Cr<sub>3</sub>Ta<sub>3</sub>C<sub>4</sub> (space group P3m1)
functional: PBE
volume: 11.3 Å³/atom

Ge<sub>7</sub>Se<sub>6</sub>Te (space group C2/m), at 1.5 GPa
functional: r²SCAN
volume: 22.3 Å³/atom

beta-HgCu<sub>2</sub>I<sub>4</sub>, -2.4% biaxial strain in the (100) plane
functional: r²SCAN
volume: 32.7 Å³/atom
experiment: unstrained HgCu2I4 (I-42m): volume = 32.45 Å³/atom (diffraction)

spinel Ni<sub>3</sub>S<sub>4</sub>, -1.5% uniaxial strain along [111]
functional: r²SCAN
volume: 14.7 Å³/atom
experiment: unstrained Ni3S4 (Fd-3m): volume = 15.10 Å³/atom (diffraction)

MnTiSi<sub>2</sub> (space group P2<sub>1</sub>), -1% uniaxial strain along [001]
functional: PBEsol
volume: 12.8 Å³/atom

AlCuCoW (space group Pmm2)
functional: PBEsol
volume: 12.5 Å³/atom

ordered Hf<sub>0.5</sub>Zr<sub>0.5</sub>Se<sub>2</sub> (space group Pc)
functional: MACE-MPA-0 (machine-learned potential)
volume: 23.2 Å³/atom

InGaP2 (space group Pmn21), -2.25% biaxial strain in the (001) plane
functional: MACE-MPA-0 (machine-learned potential)
volume: 23.3 Å³/atom

Mo2Ir (space group Fm-3m)
functional: PBE
volume: 18.2 Å³/atom

CdRbSb (space group P4/nmm)
functional: optB88-vdW
volume: 34.4 Å³/atom

BaNa<sub>2</sub>NBr (space group P4/mmm), +2% biaxial strain in the (110) plane
functional: PBEsol
volume: 25.5 Å³/atom

MgSiN<sub>2</sub> (space group R3m), +1.5% biaxial strain in the (0001) plane
functional: SCAN
volume: 11.0 Å³/atom

In<sub>2</sub>GeSiO<sub>7</sub> (space group Cm)
functional: PBEsol
volume: 12.5 Å³/atom

Sn<sub>6</sub>AgAu<sub>5</sub> (space group P-3m1)
functional: r²SCAN
volume: 23.0 Å³/atom

ideal β-cristobalite GeO<sub>2</sub>, +1% biaxial strain in the (110) plane
functional: PET-OMat-S (machine-learned potential)
volume: 21.4 Å³/atom
experiment: unstrained GeO2 (P42/mnm): volume = 9.26 Å³/atom (diffraction)

In<sub>3</sub>AsSb<sub>2</sub> (space group Imm2)
functional: PBE
volume: 34.1 Å³/atom

ordered In<sub>0.5</sub>Ga<sub>0.5</sub>N (space group P-4m2), +3% uniaxial strain along [110]
functional: GFN1-xTB (tight binding)
volume: 15.0 Å³/atom

GaCuSeTe (space group P4/mmm)
functional: r²SCAN
volume: 20.5 Å³/atom

ZrCaO<sub>3</sub> (space group P3m1), -2% biaxial strain in the (0001) plane
functional: LDA
volume: 11.8 Å³/atom
experiment: unstrained ZrCaO3 (Pm-3m): volume = 12.99 Å³/atom (diffraction)

AlFeLa<sub>2</sub>O<sub>6</sub> (space group R-3), +1.2% uniaxial strain along [1-100]
functional: PBEsol
remark: doubtful: the cells may be in different spin or electronic states, so their differences needn't come from the stated change
volume: 11.5 Å³/atom

ordered Cd<sub>0.5</sub>Zn<sub>0.5</sub>O (space group Pmc2<sub>1</sub>), +2.25% biaxial strain in the (010) plane
functional: PBE+D3(BJ)
volume: 14.4 Å³/atom

TaTiNb<sub>2</sub>O<sub>8</sub> (space group Cm)
functional: r²SCAN
volume: 13.1 Å³/atom

cubic TiBaO<sub>3</sub> (space group Pm-3m)
functional: PBEsol
volume: 12.6 Å³/atom
experiment: volume = 12.87 Å³/atom (diffraction)

cubic double perovskite TaBiBa<sub>2</sub>O<sub>6</sub>
functional: PBE
volume: 16.3 Å³/atom

bcc Ag
functional: PBEsol
volume: 16.8 Å³/atom
experiment: Ag (Fm-3m): volume = 17.06 Å³/atom (diffraction)

Al<sub>3</sub>La<sub>3</sub>N<sub>2</sub>O<sub>6</sub> (space group Cm), -2.4% uniaxial strain along [001]
functional: PET-OMat-S (machine-learned potential)
volume: 15.2 Å³/atom

Cd<sub>2</sub>SrP<sub>2</sub> (space group P-3m1)
functional: SevenNet-l3i5 (machine-learned potential)
volume: 24.4 Å³/atom

GeSi3 (space group P3m1)
functional: rSCAN
volume: 20.7 Å³/atom

Y<sub>2</sub>O<sub>3</sub> (space group R-3), at 2 GPa
functional: SevenNet-0 (machine-learned potential)
volume: 15.6 Å³/atom
experiment: Y2O3 (Ia-3) at ambient pressure: volume = 14.89 Å³/atom (diffraction)

Hf2SnGeO8 (space group Immm)
functional: MACE-MPA-0 (machine-learned potential)
volume: 11.9 Å³/atom

trigonal Te (space group P3221)
functional: r2SCAN+D3(BJ)
volume: 33.8 Å³/atom
experiment: volume = 33.94 Å³/atom (diffraction)

TiHfSnCaO<sub>6</sub> (space group F-43m)
functional: MACE-MPA-0 (machine-learned potential)
volume: 13.0 Å³/atom